DFT results

Co4Mn3Al (Im-3m)
functional: MACE-MPA-0 (machine-learned potential)
remark: without LO-TO splitting
highest phonon wavenumber at q = 0 (without LO–TO splitting): 365 cm⁻¹

tetragonal SrTiO3 (I4/mcm)
functional: rigid-ion Morse (force field)
remark: doubtful
atomic volume: 12.1 Å³ per atom
expt.: volume = 11.84 Å³/atom (diffraction)

Bi2Sb4Se3Te6, sheet
functional: DFT-PBE
electron affinity χ: 4.46 eV

CrMo₅N₈Ti₂ (P3m1, No. 156), (0001)-plane biaxial strain: +1%
functional: DFT-PBE
atomic volume: 9.9 Å³ per atom

Al₄AuCu (Cccm, No. 66)
functional: EAM (force field)
remark: without LO-TO splitting
highest phonon wavenumber at q = 0 (without LO–TO splitting): 260 cm⁻¹

ReRu (P3m1, No. 156), (0001)-plane biaxial strain: +3%
functional: LDA (VWN)
average DOS within approximately ±0.2 eV of the Fermi level: 0.768 states/eV per atom

Cd₂F₆Zn (P3̄m1, No. 164)
functional: DFT-PBEsol
C33: 148.7 GPa
C44: 49.90 GPa
ν_VRH: 0.406
aggregate compressional wave velocity V_P: 4.823 km/s
polycrystalline transverse sound velocity: 1.921 km/s
Debye characteristic temperature from elastic data: 281.6 K

CsPt2Se3 (R-3m), +1% biaxial strain in the (0001) plane, other dimensions held
functional: PET-OMAD-S+D3(BJ) (machine-learned potential)
E_strain: 1.540 meV/atom
mean biaxial stress (tension positive): 0.928 GPa

CaCdCl₄, ultrathin sheet, uniaxially strained in-plane by -1.5%, normal to a shortest lattice vector
functional: PET-OMat-S (machine-learned potential)
wavenumber of the lowest-lying optical phonon at the Brillouin zone centre (negative if imaginary): 52.58 cm⁻¹

Ca2N (R-3m)
functional: PBE+D3(BJ)
remark: without LO-TO splitting
highest phonon wavenumber at q = 0 (without LO–TO splitting): 408 cm⁻¹

NaLiSb2Se4 (Pmm2)
functional: DFT-r2SCAN
unit-cell parameter a: 4.079 angstrom
unit cell dimension b: 5.699 angstrom
unit cell dimension c: 8.534 angstrom
calculated density: 4.933 g/cm3
average nearest-neighbor distance: 2.764 angstrom
minimum first-shell distance around Li: 2.677 angstrom

InGaSe2, sheet
functional: DFT-HSE06
calculated energy gap: 2.28 eV

Mo₂Se₇TeW₂ (P3m1, No. 156), (0001)-plane biaxial strain: +3%
functional: SevenNet-0+D3(BJ) (machine-learned potential)
E_strain: 23.26 meV/atom
mean biaxial stress (tension positive): 5.775 GPa

Ru (Im-3m)
functional: DFT-PBE
average DOS within approximately ±0.2 eV of the Fermi level: 2.045 states/eV per atom
Fermi velocity averaged over the Fermi surface: 3.536 10⁵ m/s

Mo₃S₈Ta (Imm2, No. 44), (010)-plane biaxial strain: -2.25%
functional: rev-vdW-DF2
calculated energy gap: 0.00 eV

HfO₉Pb₃Ti₂ (Cmmm, No. 65)
functional: SevenNet-0 (machine-learned potential)
ΔH_f: -2.41 eV per atom